Computed values

intermetallic Mg2TiHg (P4/mmm, no. 123); MACE-MPA-0 (machine-learned potential); incompressibility: 67 GPa
SiC (P3m1, no. 156), -1% (11-20) biaxial strain; MEAM (force field); elastic strain energy: 3.132 meV atom⁻¹; mean in-plane stress σ∥ (positive = tensile): -4.875 GPa
intermetallic Au2GaPb2 (Cmc21, no. 36); HSE06; DOS within ~0.2 eV of EF: 0.252 states/eV per atom
B1 NpSb; PBEsol; volume: 28.6 Å³/atom [measured: volume 30.58 Å³/atom (diffraction)]
Lu2O3 (lutetium oxide) (Cmcm, no. 63); HSE06; calculated direct band gap: 4.385 eV; median ħω of optical transitions: 10.88 eV [measured: Lu2O3 (Ia-3): band gap 5.5 eV (optical edge)]
W3MoO12 (tungsten molybdenum oxide) (Pmm2, no. 25), +1% equibiaxial strain in (010), other strain components zero; r2SCAN (remark: doubtful); electron band mass: 0.27 m₀
ZnAs2Te (R3m, no. 160), +1% (0001) biaxial strain; rev-vdW-DF2; volume: 25.8 Å³/atom
CeN (Fm-3m); r2SCAN; average vF: 2.323 10⁵ m/s
BiSc3O6 (bismuth scandium oxide) (R-3, no. 148); MACE-MPA-0 (machine-learned potential); volume: 14.1 Å³/atom
TiIr2 (Fd-3m); OFR2; formation energy per atom: -0.38 eV/atom
ZnHg4Se2Te3 (I-4m2), on the lattice of CdHg4Se2Te3; PBEsol; elastic stiffness coefficient c44: 22.51 GPa; Poisson's ratio (Hill): 0.316; polycrystalline longitudinal sound velocity: 2.866 km s⁻¹; speed of sound (shear waves, polycrystal): 1.487 km s⁻¹; Debye temperature from elastic constants: 155.7 K
Li2CdSi (lithium cadmium silicide) (Fm-3m, no. 225); PBEsol; incompressibility: 49 GPa
SrRuFeP2 (strontium ruthenium iron phosphide) (I-4m2, no. 119); r2SCAN; DOS within ~0.2 eV of EF: 0.426 states/eV per atom
V2WSi6 (vanadium tungsten silicide) (C222, no. 21); LDA; DOS within ~0.2 eV of EF: 0.462 states/eV per atom
Fe6InSb (iron indium antimonide) (P4/mmm, no. 123), +3.6% equibiaxial strain in (001), other strain components zero; PBEsol; DOS within ~0.2 eV of EF: 0.778 states/eV per atom; spin polarization around the Fermi energy: -20.61 %; maximum local spin moment: 2.528 μB; MCA energy (positive for easy-axis anisotropy): -0.012 meV atom⁻¹; magnetocrystalline anisotropy energy per unit volume (positive values favor an easy axis): -0.135 MJ/m³; orbital magnetic moment of the most magnetic element: 0.072 μB
YCr2AlO6 (yttrium chromium aluminum oxide) (R3, no. 146); HSEsol; elastic stiffness coefficient c44: 120.3 GPa; maximum local spin moment: 2.588 μB; Poisson's ratio (Hill): 0.292; polycrystalline longitudinal sound velocity: 8.335 km s⁻¹; speed of sound (shear waves, polycrystal): 4.515 km s⁻¹; Debye temperature from elastic constants: 694.5 K